Q: What does PBE+D3(BJ) give for ordered In<sub>0.125</sub>Ga<sub>0.875</sub>Se<sub>0.5</sub>S<sub>0.5</sub> (No. 8)?
A: The volume per atom is 24 Å3/atom.

Q: What does GFN1-xTB (tight binding) give for 21R-SiC ((11-20) plane strained biaxially by +1.5%)?
A: The volume per atom is 12 Å3/atom.
In experiments on unstrained SiC (P3m1), the volume is 10.35 Å³/atom (diffraction).

Task: estimate the PBEsol result for ordered MgS<sub>0.25</sub>Se<sub>0.75</sub> (No. 8) (Cm ordering, 42% unlike pairs).
Answer: volume per atom 25 Å3/atom

Q: What does GFN1-xTB (tight binding) give for ordered Sn<sub>0.375</sub>Ge<sub>0.375</sub>Si<sub>0.25</sub> (No. 156) ((11-20) plane strained biaxially by -1%)?
A: The volume per atom is 26 Å3/atom.

Task: estimate the LDA result for Ag<sub>4</sub>Rh<sub>2</sub>HgSi (No. 160).
Answer: volume per atom 15 Å3/atom

Q: What does GFN1-xTB (tight binding) give for GeSi<sub>2</sub>N<sub>4</sub> (No. 6) ((001) plane strained biaxially by -1.5%)?
A: The volume per atom is 12 Å3/atom.

Q: What does PET-OMat-S (machine-learned potential) give for ordered Hf<sub>0.5</sub>Zr<sub>0.5</sub>MoSi (No. 26) ((001) plane strained biaxially by -0.8%)?
A: The volume per atom is 17 Å3/atom.

Q: What does CHGNet 0.3.0 (machine-learned potential) give for K<sub>2</sub>VPO<sub>6</sub> (No. 225) (P = 9 GPa)?
A: The volume per atom is 10 Å3/atom.
As measured, K2VPO6 (P21/c) at ambient pressure has a volume of 16.20 Å³/atom (296 K, diffraction).

Q: What does r2SCAN give for cubic Laves phase CaIr<sub>2</sub>?
A: The volume per atom is 18 Å3/atom.

Q: What does PBEsol give for RuCo (No. 166) (remark: not the ground state)?
A: The volume per atom is 12 Å3/atom.

Task: estimate the PBEsol result for Hf<sub>5</sub>ZrN<sub>6</sub> (No. 10) ((001) plane strained biaxially by -1%).
Answer: volume per atom 11 Å3/atom

Task: estimate the PBEsol result for CoFe (No. 38) ((100) plane strained biaxially by +2.4%).
Answer: volume per atom 11 Å3/atom
When unstrained CoFe (Pm-3m) is measured, the volume is 11.66 Å³/atom (diffraction).

Q: What does LDA give for ordered PbHf<sub>0.5</sub>Zr<sub>0.5</sub>O<sub>3</sub> (No. 123)?
A: The volume per atom is 14 Å3/atom.

Q: What does MACE-MPA-0+D3(BJ) (machine-learned potential) give for ordered BaZr<sub>0.5</sub>Ti<sub>0.5</sub>O<sub>3</sub> (No. 38)?
A: The volume per atom is 14 Å3/atom.

Q: What does r2SCAN give for MoAl<sub>2</sub> (No. 123) ((001) plane strained biaxially by -1.5%)?
A: The volume per atom is 19 Å3/atom.

Q: What does PBE give for SiGeO4 (P-421m)?
A: The volume per atom is 9 Å3/atom.

Q: What does PET-MAD-S 1.6+D3(BJ) (machine-learned potential) give for KAu<sub>3</sub>S<sub>2</sub> (No. 12) ((001) plane strained biaxially by -2.25%) (remark: doubtful: it relaxed to a cell whose proportions differ from the given one's by over 8%)?
A: The volume per atom is 24 Å3/atom.

Task: estimate the PBE result for B<sub>4</sub>SbAs<sub>3</sub> (No. 215).
Answer: volume per atom 15 Å3/atom

Q: What does PET-MAD-S 1.6 (machine-learned potential) give for ordered In<sub>0.5</sub>Al<sub>0.5</sub>Sb (No. 115) ((001) plane strained biaxially by -2.25%)?
A: The volume per atom is 31 Å3/atom.

Q: What does GFN1-xTB (tight binding) give for SnSi<sub>2</sub>Ge<sub>3</sub> (No. 156) ((0001) plane strained biaxially by +1%)?
A: The volume per atom is 25 Å3/atom.

Q: What does PW91 give for YScN2 (C2/m)?
A: The volume per atom is 13 Å3/atom.

Task: estimate the PET-OMat-S (machine-learned potential) result for NaBiS2 (I41/amd).
Answer: volume per atom 24 Å3/atom

Task: estimate the PET-MAD-S 1.6 (machine-learned potential) result for PbCdSeTe (No. 160) ((0001) plane strained biaxially by -1.5%).
Answer: volume per atom 28 Å3/atom

Q: What does PBE give for HoNiCu<sub>5</sub> (No. 62)?
A: The volume per atom is 14 Å3/atom.

Task: estimate the SevenNet-l3i5 (machine-learned potential) result for Pb<sub>3</sub>Si<sub>5</sub>C<sub>4</sub> (No. 156) (P = 4 GPa).
Answer: volume per atom 17 Å3/atom

Q: What does MACE-MPA-0 (machine-learned potential) give for SrCd<sub>2</sub>PSb (No. 156)?
A: The volume per atom is 28 Å3/atom.

Q: What does PET-OMat-S (machine-learned potential) give for SrFeSiO<sub>2</sub> (No. 123)?
A: The volume per atom is 16 Å3/atom.

Task: estimate the SevenNet-0+D3(BJ) (machine-learned potential) result for ordered Hf<sub>0.5</sub>Zr<sub>0.5</sub>S<sub>2</sub> (No. 10) ((100) plane strained biaxially by -2%).
Answer: volume per atom 21 Å3/atom

Task: estimate the PBEsol result for NaH (Fm-3m) (-1.2% uniaxial strain along [001]).
Answer: volume per atom 14 Å3/atom
Experimentally, unstrained NaH (Fm-3m) has a volume of 14.53 Å³/atom (diffraction).

Task: estimate the MACE-MPA-0 (machine-learned potential) result for Rb<sub>3</sub>MnF<sub>6</sub> (No. 139).
Answer: volume per atom 20 Å3/atom

Q: What does PET-OMat-S (machine-learned potential) give for PdBi (No. 194)?
A: The volume per atom is 23 Å3/atom.
Measurements on PdBi (P63/mmc) find a volume of 22.04 Å³/atom (diffraction).

Q: What does PBEsol give for ordered W<sub>0.5</sub>Mo<sub>0.5</sub>Si<sub>2</sub> (No. 67) ((010) plane strained biaxially by +2%)?
A: The volume per atom is 14 Å3/atom.